## trigonal Ga2AlN2As [P3m1], under uniaxial strain of +3.6% in the [11-20] direction, other dimensions fixed
DFT (PBEsol) results
calculated E_gap: 0.0 eV

## tetragonal Ni3Cu3Al2 [P-4m2], -1.5% isotropic strain within the (110) plane
DFT (r2SCAN) results
average DOS within approximately ±0.2 eV of the Fermi level: 0.321 states/eV per atom

## BaPbHfZrO6 [Pmmm]
DFT (PBE) results
ΔE_f: -2.9 eV atom⁻¹

## orthorhombic InAlPAs [Pmm2], shear strain of +3.6% between the [100] and [010] directions
CHGNet 0.3.0 (machine-learned potential) results
strain energy per atom: 0.348 meV/atom
shear stress: 0.147 GPa

## trigonal Ga3Al3P5Sb [P3m1]
PET-OMat-S (machine-learned potential) results
elastic modulus C44: 35.21 GPa

## Al2PAs [P3m1]
HSE06@PBE results
calculated lowest direct bandgap: 2.605 eV

## cubic Ca3Fe4Ga4 [I-43m]
DFT (PBE) results
calculated E_g sampled on the k-grid (possibly larger than the full-zone gap, set to 0 when less than 0.1 eV): 0.00 eV

## hexagonal Mo4GaAlC2 [P-6m2]
MACE-MPA-0 (machine-learned potential) results
arithmetic mean of the Voigt and Reuss shear moduli: 88.79 GPa
Young's modulus E in the Hill approximation: 229.1 GPa
elastic modulus C11: 293.5 GPa
elastic modulus C12: 112.2 GPa
elastic modulus C13: 133.9 GPa
elastic modulus C33: 292.0 GPa

## orthorhombic ordered Sn0.5Ge0.5 [Fmmm]
DFT (PBE) results
average DOS within approximately ±0.2 eV of the Fermi level: 0.401 states/eV per atom
average band velocity magnitude at E_F: 8.822 10⁵ m/s

## L12 Pt3Sn, pressure: 2 GPa
DFT (r2SCAN) results
calculated E_gap: 0.0 eV

## Ho2VS5 [Pbam]
DFT (PBE) results
unit-cell parameter a: 7.716 Å
lattice parameter b: 10.96 Å
lattice constant c: 3.649 Å

## Cd4HgZnS6 [Cm], at 4 GPa
DFT (PBE) results
calculated E_gap: 0.9 eV

## tetragonal MoHfCN [I-4m2]
DFT-LDA results
average DOS within approximately ±0.2 eV of the Fermi level: 0.499 states/eV per atom

## yavapaiite-type BaMoP2O8
DFT-LDA results
net magnetization: 0.2 Bohr magnetons per atom

## orthorhombic SnSi2Ge3 [Imm2]
r2SCAN+SOC results
hole conductivity effective mass (directional harmonic mean): 0.109 m0

## cubic TlGeI3 [Pm-3m]
DFT (r2SCAN) results
calculated lowest direct bandgap: 0.344 eV

## Hf2IrAgSn2 [R3m], -0.8% uniaxial strain along [1-100]
PET-OMat-S+D3(BJ) (machine-learned potential) results
cell volume per atom: 21 Å3/atom

## orthorhombic Na2ZnBr4 [Pnma], +0.8% isotropic strain within the (001) plane
DFT (PBEsol) results
calculated E_gap: 3.7 eV

## Nb2SSe3, sheet
DFT (PBEsol) results
mean nearest-neighbour distance: 2.513 Å
thickness t measured between outermost atomic centres: 3.399 Å
unit-cell parameter a: 3.391 Å
lattice parameter b: 5.881 Å
mean distance between the niobium site and the 6 closest atoms: 2.556 Å

## monoclinic Ti3PtSi4 [Pm], uniaxial strain ε = -4.5% along [001]
DFT (r2SCAN) results
unit-cell parameter a: 4.986 Å
lattice parameter b: 3.778 Å
lattice constant c: 6.167 Å
ρ: 6.451 g/cm3
mean nearest-neighbour distance: 2.482 Å
smallest first-neighbour distance of titanium: 2.508 Å

## tetragonal ordered Ga0.5Al0.5P [P-4m2], uniaxial strain ε = +1.5% along [001]
DFT (PBEsol) results
remark: without LO-TO splitting
highest phonon wavenumber at q = 0 (without LO–TO splitting): 428 cm-1

## rhombohedral LiBiZr2O6 [R3]
DFT (PBEsol) results
electron band mass: 0.71 m0

## MgZnSe2 [P63mc], at 8 GPa
DFT-LDA results
cell volume per atom: 21 Å3/atom

## hexagonal HfMoS4 [P-6m2]
BLYP results
remark: doubtful
average DOS within approximately ±0.2 eV of the Fermi level: 0.135 states/eV per atom

## orthorhombic LaCrO3, ferromagnetic configuration
r2SCAN+rVV10 results
remark: doubtful: it includes the strain energy of another functional's geometry
ΔE_f: -3.2 eV atom⁻¹
experiment: LaCrO3 (Pnma): formation enthalpy -1536 kJ/mol, or -3.184 eV/atom (298.15 K, from solid-state cell emf measured at 875-1175 K)

## orthorhombic ZrTaSi4 [Amm2]
DFT (PBEsol) results
ΔE_f: -0.6 eV atom⁻¹

## InGaAl2P4 [P3m1]
PBE+D3(BJ) results
cell volume per atom: 22 Å3/atom

## monoclinic InZnSiN3 [Cc], +1.2% isotropic strain within the (001) plane
HSE06@PBE results
calculated lowest direct bandgap: 3.145 eV

## orthorhombic BiSbSe3 [Pnma], uniaxial strain ε = -1% along [010]
DFT-LDA results
cell volume per atom: 27 Å3/atom

## tetragonal Zn3Sn5O8 [P4mm]
MACE-MPA-0+D3(BJ) (machine-learned potential) results
ΔE_f: -1.4 eV atom⁻¹

## AuAgZn2 [Fm-3m], +2.4% biaxial strain in the (001) plane
BLYP results
average DOS within approximately ±0.2 eV of the Fermi level: 0.272 states/eV per atom
average band velocity magnitude at E_F: 13.45 10⁵ m/s
mean in-plane stress σ_∥ (positive = tensile): 0.217 GPa

## hexagonal TiCoSi [P-62m], uniaxial strain ε = -2% along [1-100]
DFT (PBEsol) results
mean lateral strain ε_lat: 0.588 %